DFT results

In the lab, NdBO3 (Pnma) shows a volume of 11.73 Å³/atom (diffraction). r2SCAN, at 300 K with vibrations predicts that NdBO3 (space group Pnma) has a r2SCAN volume at room temperature including vibrational effects of 11.92 Å3/atom. r2SCAN, at 300 K with vibrations gives SmTeBr (space group Pnma) a r2SCAN volume at room temperature including vibrational effects of 28.97 Å3/atom. r2SCAN, at 300 K with vibrations predicts that MoZrP (space group P-62m) has a r2SCAN volume at room temperature including vibrational effects of 16.08 Å3/atom. r2SCAN, at 300 K with vibrations predicts that BiLi2Se2Br (space group P-3m1) has a r2SCAN volume at room temperature including vibrational effects of 24.37 Å3/atom. r2SCAN, at 300 K with vibrations predicts that Pd4Eu3La (space group Im-3m) has a r2SCAN volume at room temperature including vibrational effects of 24.02 Å3/atom. r2SCAN, at 300 K with vibrations predicts that W2KO6 (space group P4/mmm) has a r2SCAN volume at room temperature including vibrational effects of 12.88 Å3/atom. r2SCAN, at 300 K with vibrations predicts that Pt2AlSbO8 (space group Imm2) has a r2SCAN volume at room temperature including vibrational effects of 10.64 Å3/atom. When ScPO4 (I41/amd) is measured, the volume is 10.43 Å³/atom (diffraction). r2SCAN, at 300 K with vibrations gives xenotime-type ScPO4 a r2SCAN volume at room temperature including vibrational effects of 10.59 Å3/atom. r2SCAN, at 300 K with vibrations gives SrS2 (space group C2/c) a r2SCAN volume at room temperature including vibrational effects of 26.11 Å3/atom. r2SCAN, at 300 K with vibrations predicts that SrS3 (space group P-42_1m) has a r2SCAN volume at room temperature including vibrational effects of 23.09 Å3/atom. r2SCAN, at 300 K with vibrations gives Cd2Au4Ba (space group I4/mmm) a r2SCAN volume at room temperature including vibrational effects of 22.54 Å3/atom. Experiment gives MgKF3 (Pm-3m) a volume of 12.70 Å³/atom (diffraction). r2SCAN, at 300 K with vibrations predicts that cubic perovskite MgKF3 has a r2SCAN volume at room temperature including vibrational effects of 12.90 Å3/atom.